Formula & Space group & Case & Functional & Remark & ΔE$_{f}$ [eV atom⁻¹] & experimental value \\
\hline
Ru$_{7}$Co & No. 229 & - & GGA-PBEsol & doubtful & 0.63 & - \\
Sn$_{5}$Ge$_{7}$ & No. 8 & - & BLYP & - & 0.10 & - \\
Na$_{3}$TiF$_{8}$ & No. 63 & - & SevenNet-l3i5+D3(BJ) (machine-learned potential) & - & -2.90 & - \\
Si6Ge5Sn & P3m1 & - & r²SCAN & - & 0.06 & - \\
MoRe & No. 65 & - & PET-OMAD-S (machine-learned potential) & - & 0.10 & - \\
Sb4SeTe5 & R-3m & - & PET-OMat-S+D3(BJ) (machine-learned potential) & - & -0.16 & - \\
Na$_{2}$Li$_{2}$OSe & No. 160 & - & MACE-MPA-0 (machine-learned potential) & - & -1.18 & - \\
Hg$_{2}$PH & No. 160 & - & PET-MAD-S 1.6 (machine-learned potential) & - & 0.49 & - \\
ScGa$_{2}$AlO$_{6}$ & No. 146 & - & BLYP & doubtful: it includes the strain energy of another functional's geometry & -2.59 & - \\
PtNiSi & Pm & - & MACE-MPA-0 (machine-learned potential) & - & -0.59 & - \\
cubic perovskite strontium hafnate & - & - & GGA-PBE & - & -3.29 & SrHfO3 (monoclinic): formation enthalpy -1827 kJ/mol \\
Pb$_{2}$AlNbO$_{6}$ & No. 25 & - & MACE-MPA-0 (machine-learned potential) & - & -2.24 & - \\
TiZrO$_{4}$ & No. 166 & - & GGA-PBEsol & - & -3.19 & TiZrO4 (alloy, Pbcn): formation enthalpy -2024 kJ/mol (298.15 K, oxide-melt solution calorimetry) \\
La3ScBr3 & Pm-3m & - & PET-OMat-S (machine-learned potential) & - & -1.02 & - \\
Zn$_{6}$PAs$_{3}$ & No. 166 & - & GGA-PBEsol & - & 0.05 & - \\
TiSi3O8 & P3m1 & - & GGA-PBEsol & - & -2.86 & - \\
SnBiAuTe$_{4}$ & - & 2D sheet & GGA-PBE & - & -0.09 & - \\
titanium orthosilicate (TiSiO$_{4}$) & No. 65 & - & DFT-LDA & - & -3.26 & - \\
MnPdCo2Ni4 & Pmm2 & - & PET-OMat-S (machine-learned potential) & - & 0.00 & - \\
Ca4CI4 & I4/mmm & - & GGA-PBEsol & - & -1.08 & - \\
Li8PbGeO8 & Amm2 & - & DFT-LDA & doubtful: it includes the strain energy of another functional's geometry & -2.00 & - \\
GeZrCSn & No. 160 & - & r²SCAN & doubtful: it includes the strain energy of another functional's geometry & 0.14 & - \\
TaWRe$_{2}$P$_{4}$ & No. 38 & - & r²SCAN & - & -0.42 & - \\
HfZrTi$_{2}$N$_{4}$ & No. 12 & - & AM05 & doubtful: it includes the strain energy of another functional's geometry & -1.82 & - \\